DFT results

| Compound | Symmetry | System | Theory | Remark | Result | experimental value |
|---|---|---|---|---|---|---|
| carbon (C) | - | sheet | rev-vdW-DF2 | doubtful | vacuum work function 4.39 eV | - |
| tetragonal Ti2Pt2SiGe | P-4m2 | m/n superlattice, m = 1, n = 1 | PET-OMAD-S+D3(BJ) (machine-learned potential) | - | cell volume per atom 16.4 Å³/atom | - |
| CaCdAsH | P4/mmm | 1 + 1 superlattice | DFT-PBEsol | - | ρ 4.864 g/cm3; average nearest-neighbor distance 2.436 angstrom; unit cell dimension a 4.549 angstrom; lattice constant c 7.536 angstrom; average distance d_avg from Ca to the 2 nearest atoms 2.275 angstrom; average distance d_avg from Cd to the 2 nearest atoms 2.275 angstrom | - |
| MoSe2 | - | sheet, two layers, parallel, Se over Mo | DFT (LDA) | doubtful | ionisation energy 5.32 eV | - |
| orthorhombic InGaAl2N4 | P2221 | m/n superlattice, m = 2, n = 2 | optB88-vdW | - | calculated E_gap 2.02 eV | - |
| SrH2 | Fm-3m | - | DFT-PBEsol | - | cell volume per atom 16.2 Å³/atom | SrH2 (Pnma): volume 14.93 Å³/atom (293 K, diffraction) |
| orthorhombic PtNiSi2 | Pmn21 | - | DFT-PBE | doubtful: it includes the strain energy of another functional's geometry | formation energy from the elements -0.54 eV/atom | - |
| hexagonal KSnP | P63mc | - | LAK | doubtful | effective mass of electrons 0.17 m0 | - |
| trigonal Hf3Zr3O2 | P321 | m/n superlattice, m = 1, n = 1 | RPBE | - | electronic DOS in a window of about ±0.4 eV centered on the Fermi energy 0.601 states/eV per atom | - |
| trigonal Ag2Cu4SnAu | P3m1 | m/n superlattice, m = 1, n = 1 | LAK | - | electronic DOS in a window of about ±0.4 eV centered on the Fermi energy 0.294 states/eV per atom | - |
| HCdOCl | P63mc | - | DFT-r2SCAN | - | cell volume per atom 15.2 Å³/atom | volume 14.87 Å³/atom (diffraction) |
| 1T-titanium diselenide | - | - | PBE+D3(BJ) | - | electronic DOS in a window of about ±0.4 eV centered on the Fermi energy 0.329 states/eV per atom | - |
| rhombohedral SnCdS2 | R-3m | - | PET-OMat-S (machine-learned potential) | - | cell volume per atom 23.0 Å³/atom | - |
| In2Al2AsP2Sb | Pm | - | PBE+D3(BJ) | - | effective mass of electrons 0.09 m0 | - |
| TaNb2C3 | Cm | - | WC | doubtful: it includes the strain energy of another functional's geometry | formation energy from the elements -0.23 eV/atom | - |
| monoclinic PtNiGeSi | Pm | - | DFT-PBEsol | - | electronic DOS in a window of about ±0.4 eV centered on the Fermi energy 0.278 states/eV per atom | - |